{"compound": "Y3O", "space_group": "R-3c, #167", "method": "r2SCAN meta-GGA", "mean atomic volume [A^3/atom]": 23.3}
{"compound": "TaRhSi", "space_group": "Pnma, #62", "lab value": "volume = 14.51 Å³/atom (diffraction)", "method": "r2SCAN meta-GGA", "mean atomic volume [A^3/atom]": 14.5}
{"compound": "AgC6F5", "space_group": "P-1, #2", "lab value": "AgC6F5 (Cmcm): volume = 13.15 Å³/atom (173 K, diffraction)", "method": "r²SCAN+rVV10", "mean atomic volume [A^3/atom]": 13.4}
{"compound": "Rb2NaBiSe4", "space_group": "I-42m", "method": "r²SCAN+rVV10", "mean atomic volume [A^3/atom]": 31.6}
{"compound": "BaCu2SnSe4", "space_group": "Ama2, #40", "lab value": "volume = 26.37 Å³/atom (298 K, diffraction)", "method": "r2SCAN meta-GGA", "mean atomic volume [A^3/atom]": 26.7}
{"compound": "Ti3SiO", "space_group": "Cmcm, #63", "method": "r2SCAN meta-GGA", "mean atomic volume [A^3/atom]": 13.0}
{"compound": "Zr5Al6", "space_group": "Cmmm, #65", "method": "r2SCAN meta-GGA", "mean atomic volume [A^3/atom]": 19.2}
{"compound": "BaCa2Au4", "space_group": "P-1", "method": "r2SCAN meta-GGA", "mean atomic volume [A^3/atom]": 25.9}
{"compound": "Ca3In2O6", "space_group": "Pmc21, #26", "method": "r2SCAN meta-GGA", "mean atomic volume [A^3/atom]": 13.3}
{"compound": "Sr16Zn7PbP16", "space_group": "P1, #1", "method": "HSEsol", "mean atomic volume [A^3/atom]": 25.5}
{"compound": "Ba3Fe2O6", "space_group": "I4/mmm, #139", "method": "r²SCAN+U", "mean atomic volume [A^3/atom]": 15.6}
{"compound": "Ca4Al6O12Te", "space_group": "I-43m, #217", "method": "r2SCAN meta-GGA", "mean atomic volume [A^3/atom]": 16.7}
{"compound": "Bi10Mo3O24", "space_group": "C2, #5", "method": "r2SCAN meta-GGA", "mean atomic volume [A^3/atom]": 15.8}
{"compound": "Mg2MoO4", "space_group": "Pbca", "method": "r²SCAN+U", "mean atomic volume [A^3/atom]": 10.9}
{"compound": "ScB4", "space_group": "P4/mbm, #127", "method": "r2SCAN meta-GGA", "mean atomic volume [A^3/atom]": 9.4}
{"compound": "MoAs2", "space_group": "C2/m, #12", "system": "spin-restricted", "lab value": "MoAs2 (C2): volume = 16.77 Å³/atom (diffraction)", "method": "r²SCAN+rVV10", "mean atomic volume [A^3/atom]": 16.8}
{"compound": "Rh2Ga5", "space_group": "C2/c, #15", "method": "r2SCAN meta-GGA", "mean atomic volume [A^3/atom]": 15.9}
{"compound": "ZrGa3", "space_group": "I4/mmm, #139", "lab value": "volume = 17.21 Å³/atom (diffraction)", "method": "r2SCAN meta-GGA", "mean atomic volume [A^3/atom]": 17.2}
{"compound": "Ca2HgZnTe4", "space_group": "I-42m, #121", "method": "r2SCAN meta-GGA", "mean atomic volume [A^3/atom]": 37.8}
{"compound": "CuPtAsSe2", "space_group": "P2/c, #13", "method": "r²SCAN+rVV10", "mean atomic volume [A^3/atom]": 21.2}
{"compound": "ErAsSe", "space_group": "Pnma, #62", "method": "r2SCAN meta-GGA", "mean atomic volume [A^3/atom]": 21.7}
{"compound": "PrCrF6", "space_group": "Fm-3m, #225", "method": "r²SCAN+U", "mean atomic volume [A^3/atom]": 18.7}
{"compound": "Ti4MoCo", "space_group": "Cmmm", "method": "r2SCAN meta-GGA", "mean atomic volume [A^3/atom]": 15.6}
{"compound": "ScMoO4", "space_group": "Pbcn, #60", "method": "PBE0", "mean atomic volume [A^3/atom]": 11.4}